Simulation summary

PBEsol run on Na3AuTe2 (space group No. 167) finished: directionally averaged hole effective mass (harmonic mean) = 0.758 m₀, polycrystalline shear modulus in the Voigt-Reuss-Hill approximation = 8.85 GPa, aggregate Young's modulus Y (VRH) = 23.22 GPa, c11 = 29.40 GPa, c12 = 15.49 GPa
PBEsol run on TaNb3AsN3 (space group No. 25) finished: min. optical phonon freq. at Γ (imag. as negative) = 60.73 1/cm
PBEsol run on ordered InAs0.8Sb0.2 (space group No. 44) finished: polycrystalline shear modulus in the Voigt-Reuss-Hill approximation = 25.10 GPa, aggregate Young's modulus Y (VRH) = 64.94 GPa, Poisson's ratio from the Hill-averaged bulk and shear moduli = 0.293, empirically predicted hardness HV = 3.791 GPa, longitudinal wave speed cL in a polycrystal = 3.908 km s⁻¹, transverse elastic wave velocity in the polycrystal = 2.113 km s⁻¹
N12 run on germylrubidium (space group No. 11) finished: calculated band gap = 2.5 eV
MACE-MPA-0 (machine-learned potential) run on ordered Ti3RuZn1.5Cd0.5 (space group No. 107) finished: mean atomic volume = 16 A^3/atom
RS-DDH run on MgCd2S3 (space group No. 164), +3% (0001) biaxial strain finished: calculated band gap = 1.9 eV
r²SCAN run on ordered CdS0.2Se0.8 (space group No. 119) finished: mean atomic volume = 28 A^3/atom
MS0 run on AlB2-type scandium diboride (space group No. 191) finished: calculated band gap = 0.0 eV; vs measured: band gap 0 eV (a metal, no gap)
r2SCAN+SOC run on ordered HfSi0.75Ge0.25 (space group No. 25) finished: mean atomic volume = 20 A^3/atom
rSCAN run on dihafnium sulfide (space group No. 194), -0.75% (0001) biaxial strain finished: calculated band gap = 0.0 eV
mBEEF run on La2ZrN3 (space group No. 164) finished: DOS near EF (about ±0.2 eV) = 0.240 states/eV per atom
N12 run on RhNiAg4 (space group No. 47), keeping the RhPdAg4 lattice (remark: doubtful) finished: spin polarization near EF = -20.99 %
r²SCAN run on B8P5Sb3 (space group No. 6) (remark: without LO-TO splitting) finished: highest Γ-point phonon frequency = 808 1/cm
DSH run on B3 magnesium telluride, -3.6% uniaxial deformation along [001], cell otherwise fixed finished: calculated band gap = 3.8 eV; vs measured: unstrained MgTe (F-43m): band gap 3.6 eV
HSE06 run on Y3Rh2Ag (space group No. 123), (001) in-plane biaxial strain of +1.5%, no out-of-plane cell relaxation (remark: doubtful) finished: DOS near EF (about ±0.2 eV) = 0.732 states/eV per atom, energy relative to the unstrained structure = 6.171 meV atom⁻¹
r²SCAN run on In3AsS3 (space group No. 8), under uniaxial strain of +4.5% in the [001] direction finished: min. optical phonon freq. at Γ (imag. as negative) = 34.00 1/cm